Calculated properties

formula	space group	theory	volume [Å³/atom]	experimental value
Ge2Lu2O7	#12	MACE-MPA-0 (machine-learned potential)	13.7	Ge2Lu2O7 (P41212): volume 12.43 Å³/atom (diffraction)